Computed values

| Compound | Space group | System | measured | Functional | Remark | Result |
|---|---|---|---|---|---|---|
| MgCuPd2 | P4/mmm | - | - | HSE06 hybrid DFT | without LO-TO splitting | top zone-centre optical mode 277 1/cm |
| yttrium niobate | C2/m | - | YNbO4 (β-fergusonite, C2/c): density 5.57 g/cm³ (calculated from cell) | r2SCAN meta-GGA | - | cell parameter a 13.48 Å; unit-cell parameter b 3.975 Å; unit-cell edge length c 7.140 Å; ρ 4.448 g/cm^3; nearest-neighbor distance averaged over all atoms 1.969 Å; β angle of the conventional unit cell 106.3 deg |
| Hf3CB2 | I4/mmm | - | - | rSCAN | - | volume 13.4 Å³/atom |
| Cd3Zn2Se2Te3 | Imm2 | +2% biaxial strain in the (010) plane | - | DFT (PBEsol) | without LO-TO splitting | top zone-centre optical mode 192 1/cm |
| Ag2ZnSiO4 | I-42m | - | - | MACE-MPA-0 (machine-learned potential) | - | lowest optical phonon frequency at Γ (imaginary shown as negative) 27.08 1/cm |
| SrTe | P63/mmc | at 3 GPa | SrTe (Fm-3m) at ambient pressure: smallest direct gap 3.6 eV (optical spectroscopy) | DFT (PBEsol) | - | theoretical energy band gap 1.49 eV |
| lanthanum lutetium oxide | P-6m2 | - | - | r2SCAN+D3(BJ) | - | lowest optical phonon frequency at Γ (imaginary shown as negative) 83.13 1/cm; mean clamped-ion dielectric constant 3.446; orientationally averaged refractive index in the long-wavelength limit 1.856; linear birefringence (e-ray index minus o-ray index) 0.242 |
| YBiO4 | I41/amd | - | - | r2SCAN meta-GGA | - | lowest optical phonon frequency at Γ (imaginary shown as negative) -29.84 1/cm; mean clamped-ion dielectric constant 4.793; orientationally averaged refractive index in the long-wavelength limit 2.189 |
| zinc silicon nitride | R3m | - | ZnSiN2 (Pna21): refractive index 2.18 (film, at 676.4 nm, in the basal plane, TM guided mode, assumed to be n_y) | DFT (PBEsol) | doubtful | mean clamped-ion dielectric constant 5.977; orientation-averaged phonon thermal conductivity at 300 K 56.37 W/m·K; phonon thermal conductivity perpendicular to the c-axis at 300 K 62.88 W/m·K; c-axis lattice thermal conductivity at 300 K 43.34 W/m·K; directionally averaged lattice thermal conductivity at 300 K without isotope scattering 64.74 W/m·K; orientationally averaged refractive index in the long-wavelength limit 2.445 |
| Ba3W2N6 | I4/mmm | - | - | SevenNet-l3i5 (machine-learned potential) | - | volume 17.4 Å³/atom |
| Hf2Ge | I4/mcm | -3% biaxial strain in the (001) plane, other dimensions held | - | DFT-LDA | - | DOS within ~0.2 eV of E_F 0.449 states/eV per atom |
| HfPdCuGa2 | I-4m2 | on the lattice of HfPdCuSi2 | - | DFT-LDA | - | DOS within ~0.2 eV of E_F 0.627 states/eV per atom |
| LaCo3Pd2 | Cmmm | - | - | DFT-LDA | - | DOS within ~0.2 eV of E_F 1.173 states/eV per atom; spin polarization near E_F -67.41 %; maximum atom-resolved spin moment 1.527 μ_B |
| AlSiO3 | P-31m | on the lattice of InSiO3 | - | HSE06+BSE | - | n_BSE(589 nm) 1.861 |
| In2GaAlAs2P2 | Cm | - | - | DFT-LDA | - | volume 23.7 Å³/atom |
| ordered Mg0.5Hg0.5Te | P-4m2 | -1% biaxial strain in the (001) plane | - | mBJ | - | theoretical energy band gap 1.35 eV |
| GaAl2AsP2 | Cm | - | - | DFT (PBEsol) | - | volume 21.1 Å³/atom |
| Ir5Ni | P4/mmm | -1% biaxial strain in the (110) plane | - | r2SCAN meta-GGA | - | (110) out-of-plane strain 0.818 % |
| MgPb2Se3 | P-3m1 | - | - | vdW-DF-C09 | - | heat of formation -0.83 eV atom⁻¹ |
| Ge3C | P3m1 | - | - | PET-MAD-S 1.6 (machine-learned potential) | - | B_0 95 GPa |
| RbBrF2 | R-3m | - | - | HSE06 hybrid DFT | - | theoretical energy band gap 4.63 eV |
| ordered CdTe0.25S0.75 | P-43m | - | - | HSE06 hybrid DFT | doubtful: it includes the strain energy of another functional's geometry | CdTe–CdS mixing energy (F-43m endmembers as reference) 33.45 meV/atom |
| gamma-SrRh2As2 | - | - | - | rev-vdW-DF2 | - | theoretical energy band gap 0.00 eV |
| Rh2ZnSi | P4/mmm | on the lattice of Rh2ZnAl | - | MS-PBEl | - | DOS within ~0.2 eV of E_F 0.351 states/eV per atom; mean Fermi speed 4.565 10⁵ m/s |
| Cd3Mg2SSe4 | R3m | - | - | r2SCAN meta-GGA | - | heat of formation -1.05 eV atom⁻¹ |
| ordered Ge0.4Sn0.6 | R3m | +1.5% biaxial strain in the (0001) plane | - | LC-ωPBE | - | volume 28.6 Å³/atom |
| titanium trialuminide | Pm-3m | at 12 GPa | - | EAM (force field) | without LO-TO splitting | top zone-centre optical mode 350 1/cm |
| InAlS3 | R3m | - | - | r2SCAN+D4 | - | theoretical energy band gap 2.33 eV |
| perovskite potassium tantalate | - | +0.75% biaxial strain in the (110) plane | unstrained KTaO3 (Pm-3m): smallest direct gap 4.35 eV (single crystal, spectroscopic ellipsometry) | TASK | - | theoretical E_g (direct) 3.735 eV |
| trigonal barium disilicide | P-3m1 | -1.5% biaxial strain in the (0001) plane | - | rMS-RPBEl | - | DOS within ~0.2 eV of E_F 0.266 states/eV per atom; mean Fermi speed 5.639 10⁵ m/s; strain energy E_s 5.336 meV/atom; mean in-plane stress σ_∥ (positive = tensile) -2.228 GPa |
| Sc6AlGaSi4 | C2/m | - | - | r2SCAN meta-GGA | - | minimum first-shell distance around Al 2.694 Å; longest Al bond length in the first coordination shell 2.799 Å |
| Mg3HgS3Se | Cm | - | - | PET-MAD-S 1.6 (machine-learned potential) | - | heat of formation -1.27 eV atom⁻¹ |